crystal; symmetry; case; experimental value; method; result
CaCo2As2; I4/mmm; -; c = 10.273 Å (ThCr2Si2-type collapsed tetragonal, x-ray diffraction); r2SCAN meta-GGA; "mass density 6.303 g/cc; mean nearest-neighbor separation 2.477 Å; a-axis lattice constant 4.007 Å; lattice parameter c 10.10 Å; average of the 4 shortest interatomic distances from the As site 2.309 Å"
CuLaPd; P-62m; -; -; r2SCAN meta-GGA; "mass density 8.184 g/cc; mean nearest-neighbor separation 2.797 Å; a-axis lattice constant 7.302 Å; lattice parameter c 4.072 Å; average of the 12 shortest interatomic distances from the Cu site 3.054 Å"
B2 AgCd; -; biaxial ε∥ = +0.75%, (001) plane; -; r2SCAN meta-GGA; "mass density 9.681 g/cc; mean nearest-neighbor separation 2.906 Å; shortest center-to-vertex distance in the Cd coordination polyhedron 2.906 Å; longest Cd bond length in the first coordination shell 2.906 Å; lattice strain perpendicular to the (001) planes -0.953 %"
cubic perovskite KTaO3; -; biaxial ε∥ = +1%, (110) plane; unstrained KTaO3 (cubic perovskite, Pm-3m): density 7.012 g/cm³; HSE06 hybrid DFT; "mass density 6.924 g/cc; mean nearest-neighbor separation 2.162 Å; shortest center-to-vertex distance in the Ta coordination polyhedron 1.998 Å; longest Ta bond length in the first coordination shell 2.014 Å; lattice strain perpendicular to the (110) planes -0.646 %"
CaRhCl6; R-3; -; -; r2SCAN meta-GGA; "mass density 3.090 g/cc; mean nearest-neighbor separation 2.380 Å; a-axis lattice constant 6.240 Å; lattice parameter c 17.00 Å; average distance from the Cl site to the atoms in its nearest-neighbour shell 2.324 Å"
Pb3SiC6; R3m; -; -; r2SCAN+rVV10; "mass density 8.159 g/cc; mean nearest-neighbor separation 1.857 Å; a-axis lattice constant 3.031 Å; lattice parameter c 55.38 Å; average distance from the Pb site to the atoms in its nearest-neighbour shell 2.759 Å"
MgNbFeAl; F-43m; -; -; DFT (PBEsol); "mass density 5.819 g/cc; mean nearest-neighbor separation 2.647 Å; a-axis lattice constant 6.112 Å; average of the 8 shortest interatomic distances from the Fe site 2.647 Å"
BeCu2GeSe4; I-4; -; -; HSE06 hybrid DFT; "mass density 5.339 g/cc; mean nearest-neighbor separation 2.303 Å; a-axis lattice constant 5.536 Å; lattice parameter c 10.65 Å; average of the 4 shortest interatomic distances from the Se site 2.369 Å"
CrPt3; I4/mmm; antiferromagnetic order between adjacent (100) planes; -; DFT (PBEsol); "mass density 18.40 g/cc; mean nearest-neighbor separation 2.716 Å"
BaAg2Si; R3m; -; -; r2SCAN meta-GGA; "mass density 6.106 g/cc; mean nearest-neighbor separation 2.837 Å; a-axis lattice constant 4.566 Å; lattice parameter c 17.22 Å; average of the 6 shortest interatomic distances from the Ag site 2.734 Å"
Hf2SnTe6; C2/m; -; -; r2SCAN+D3(BJ); "mass density 7.090 g/cc; mean nearest-neighbor separation 2.886 Å; a-axis lattice constant 18.34 Å; lattice parameter b 3.962 Å; lattice parameter c 8.280 Å; conventional-cell β 104.9 degrees"
MgHg2S2Se; I4mm; -; -; r2SCAN meta-GGA; "mass density 7.355 g/cc; mean nearest-neighbor separation 2.675 Å; a-axis lattice constant 3.846 Å; lattice parameter c 17.36 Å; average of the 6 shortest interatomic distances from the Hg site 2.800 Å"
Rh3Ni3Cu; Cm; -; -; r2SCAN meta-GGA; "mass density 10.58 g/cc; mean nearest-neighbor separation 2.544 Å; a-axis lattice constant 8.542 Å; lattice parameter b 2.627 Å; lattice parameter c 7.697 Å; conventional-cell β 94.86 degrees"
SnCu2SbBi2; Cm; -; -; DFT (PBEsol); "mass density 9.083 g/cc; mean nearest-neighbor separation 2.724 Å; a-axis lattice constant 7.551 Å; lattice parameter b 4.373 Å; lattice parameter c 9.070 Å; conventional-cell β 106.5 degrees"
Ca2Au3Ga; R-3m; -; -; r2SCAN meta-GGA; "mass density 9.928 g/cc; mean nearest-neighbor separation 2.877 Å; a-axis lattice constant 5.737 Å; lattice parameter c 13.04 Å; average of the 12 shortest interatomic distances from the Au site 3.042 Å"
C34H42N6NiS4; P-1; at 1 GPa; -; r2SCAN+D3(BJ); "mass density 1.494 g/cc; mean nearest-neighbor separation 1.163 Å; shortest center-to-vertex distance in the Ni coordination polyhedron 2.133 Å; longest Ni bond length in the first coordination shell 2.156 Å; relative change in volume ΔV/V0 -8.241 %"
Ag4Ga5Al; P4/mmm; -; -; r2SCAN meta-GGA; "mass density 7.909 g/cc; mean nearest-neighbor separation 2.855 Å; a-axis lattice constant 2.855 Å; lattice parameter c 20.79 Å; average of the 12 shortest interatomic distances from the Ga site 2.884 Å"
Sr8CuN4; R-3m; -; -; r2SCAN meta-GGA; "mass density 3.697 g/cc; mean nearest-neighbor separation 2.648 Å; a-axis lattice constant 7.707 Å; lattice parameter c 21.50 Å; average of the 6 shortest interatomic distances from the Cu site 3.139 Å"
Pb2Mg5S4Se3; R3m; -; -; r2SCAN meta-GGA; "mass density 3.947 g/cc; mean nearest-neighbor separation 2.570 Å; a-axis lattice constant 4.138 Å; lattice parameter c 76.70 Å; average of the 4 shortest interatomic distances from the Pb site 2.878 Å"
YRu2Cd3; P6/mmm; -; -; r2SCAN meta-GGA; "mass density 8.744 g/cc; mean nearest-neighbor separation 2.823 Å; a-axis lattice constant 5.461 Å; lattice parameter c 4.619 Å; average of the 8 shortest interatomic distances from the Cd site 2.764 Å"
AgBiSiSe4; C2; C2 ordering; -; DFT (PBEsol); "mass density 5.924 g/cc; mean nearest-neighbor separation 2.397 Å; a-axis lattice constant 9.002 Å; lattice parameter b 11.26 Å; lattice parameter c 11.25 Å; conventional-cell β 102.8 degrees"
Ag2MgZrSeS3; Pm; -; -; DFT (PBEsol); "mass density 5.012 g/cc; mean nearest-neighbor separation 2.457 Å; a-axis lattice constant 6.595 Å; lattice parameter b 3.737 Å; lattice parameter c 6.808 Å; conventional-cell β 90.07 degrees"
Ru2CoAl3; P4/mmm; -; -; r2SCAN meta-GGA; "mass density 7.473 g/cc; mean nearest-neighbor separation 2.532 Å; a-axis lattice constant 2.940 Å; lattice parameter c 8.792 Å; average of the 14 shortest interatomic distances from the Ru site 2.726 Å"
LaSi4C4; P-6m2; -; -; r2SCAN meta-GGA; "mass density 2.997 g/cc; mean nearest-neighbor separation 1.926 Å; a-axis lattice constant 6.242 Å; lattice parameter c 4.914 Å; average of the 3 shortest interatomic distances from the Si site 1.802 Å"